## MoNi2 [#227], using the NbNi2 cell parameters
HSEsol results
remark: doubtful
wavenumber of the lowest-lying optical phonon at the Brillouin zone centre (negative if imaginary): 79.57 cm^-1

## Mg3Y6Al2In [#71]
DFT (r2SCAN) results
electronic density of states near the Fermi level (within about 0.4 eV): 0.574 states/eV per atom
highest Γ-point phonon frequency of the simulation cell: 253.2 cm^-1
enthalpy of mixing ΔH_mix from the Fm-3m end members MgY2Al and MgY2In: -1.044 meV atom⁻¹

## Al2O3 [R3m], +1.5% biaxial strain in the (0001) plane
vdW-DF3-opt2 results
V/N: 9 A^3/atom
expt.: unstrained Al2O3 (R-3c): volume 8.47 Å³/atom (diffraction)

## ordered CuInS1.5Te0.5 [#5]
PET-MAD-S 1.6+D3(BJ) (machine-learned potential) results
E_form: -0.6 eV atom⁻¹

## CdMg2STe2 [C222]
vdW-DF results
calculated bandgap: 0.5 eV

## hcp Ir, (11-20) in-plane biaxial strain of +2.4%
optB88-vdW results
remark: without LO-TO splitting
top zone-centre optical mode: 164 cm^-1

## In4Ga2P3As3 [#156]
hybrid DFT (HSE06) results
remark: doubtful: it includes the strain energy of another functional's geometry
E_form: -0.4 eV atom⁻¹

## MgScPtZn [#216]
PET-MAD-S 1.6 (machine-learned potential) results
remark: without LO-TO splitting
top zone-centre optical mode: 273 cm^-1

## Pd3SeS5 [#156]
DFT (r2SCAN) results
remark: doubtful
electronic density of states near the Fermi level (within about 0.2 eV): 0.327 states/eV per atom

## Sr2AgAl [#123]
DFT (PBEsol) results
calculated bandgap: 0.0 eV

## Zr2TiAu [P42/mmc]
DFT (r2SCAN) results
E_form: -0.3 eV atom⁻¹

## ZnSe [#160], +2% equibiaxial strain in (0001), other strain components zero
PET-OMat-S (machine-learned potential) results
energy difference ΔE with respect to the unstrained lattice: 7.660 meV atom⁻¹
⟨σ_∥⟩ (tension positive): 2.481 GPa

## Na3AuTe2 [#167]
PET-OMat-S (machine-learned potential) results
elastic stiffness constant C44: 6.07 GPa
Poisson's ratio (Voigt–Reuss–Hill average): 0.306
aggregate compressional wave velocity V_P: 2.577 km/s
transverse acoustic velocity v_T in polycrystalline form: 1.363 km/s
elastic-constant Debye temperature T_D: 142.7 K

## ordered Cd0.25Zn0.75Se0.5Te0.5 [#160], uniaxial strain ε = +2.25% along [11-20]
N12 results
V/N: 27 A^3/atom

## dolomite (CaMgC2O6)
LDA+U results
V/N: 10 A^3/atom
expt.: volume 10.71 Å³/atom (diffraction)

## ordered YFe2Si1.5Ge0.5 [#38], (001) in-plane biaxial strain of +2.4%
DFT (PBEsol) results
wavenumber of the lowest-lying optical phonon at the Brillouin zone centre (negative if imaginary): 121.3 cm^-1

## 2H-MoTe2 [P63/mmc], at 3 GPa
rev-vdW-DF2 results
remark: without LO-TO splitting
top zone-centre optical mode: 290 cm^-1
expt.: MoTe2 (P63/mmc) at ambient pressure: highest zone-centre phonon 290 cm⁻¹ (micro-Raman)

## eta-AuSn4 [Ccce], -0.8% uniaxial strain along [100]
optB88-vdW results
calculated bandgap: 0.0 eV

## Ta2W2Al [#139]
r2SCAN+rVV10 results
V/N: 16 A^3/atom

## Y2HfO3 [#139]
rev-vdW-DF2 results
electronic density of states near the Fermi level (within about 0.2 eV): 0.450 states/eV per atom

## TaIrCu [Cmcm]
PET-OMAD-S (machine-learned potential) results
remark: without LO-TO splitting
top zone-centre optical mode: 274 cm^-1

## RbCsPtF6 [#149]
SevenNet-0 (machine-learned potential) results
wavenumber of the lowest-lying optical phonon at the Brillouin zone centre (negative if imaginary): -32.10 cm^-1

## FeB-type TiSi [#62], +1% equibiaxial strain in (001), other strain components zero
SevenNet-l3i5 (machine-learned potential) results
energy difference ΔE with respect to the unstrained lattice: 3.211 meV atom⁻¹
⟨σ_∥⟩ (tension positive): 3.362 GPa

## NiSiP [F-43m]
DFT (PBEsol) results
electronic density of states near the Fermi level (within about 0.2 eV): 0.582 states/eV per atom
⟨v_F⟩: 5.328 10⁵ m/s

## MgHfO3 [#161]
RPA@r2SCAN results
remark: doubtful: it includes the strain energy of another functional's geometry
E_form: -3.5 eV atom⁻¹

## ordered CdS0.2Se0.6Te0.2 [#107]
r2SCAN+SOC results
electronic density of states near the Fermi level (within about 0.2 eV): 0.089 states/eV per atom

## MgPd4Zn2Ga [P4/mmm]
MACE-MPA-0 (machine-learned potential) results
remark: without LO-TO splitting
top zone-centre optical mode: 254 cm^-1

## TiSnSeTe3 [#156]
r2SCAN+rVV10 results
electronic density of states near the Fermi level (within about 0.2 eV): 0.541 states/eV per atom

## LaGa6Si [P4/mmm]
optB88-vdW results
calculated bandgap: 0.0 eV

## BaPtO3 [Cmcm]
optB88-vdW results
E_form: -1.8 eV atom⁻¹

## RhNi2Ag3 [#123], using the RhNi2Zn3 cell parameters
MACE-MPA-0 (machine-learned potential) results
wavenumber of the lowest-lying optical phonon at the Brillouin zone centre (negative if imaginary): 129.9 cm^-1

## ordered CoNiAs0.25P0.75 [#107], P = 10 GPa
DFT (PBEsol) results
electronic density of states near the Fermi level (within about 0.4 eV): 0.365 states/eV per atom